Within DFT-PBE, a (010)-oriented surface of PtGe2 [Pnnm] is found to have a work function Φ of 4.5 eV.
Within r2SCAN+D4, Li2W2O7 [I4/mmm] is found to have a volume of 11 Å³/atom. When Li2W2O7 (P-1) is measured, the volume is 12.26 Å³/atom (diffraction).
Within DFT-r2SCAN, Li5TiN3 [C2/m] is found to have a net magnetic moment μ of 0.0 Bohr magnetons per atom.
Within DFT-PBEsol, Co4Zn5Ge3 [P4mm] is found to have a net magnetic moment μ of 0.0 Bohr magnetons per atom.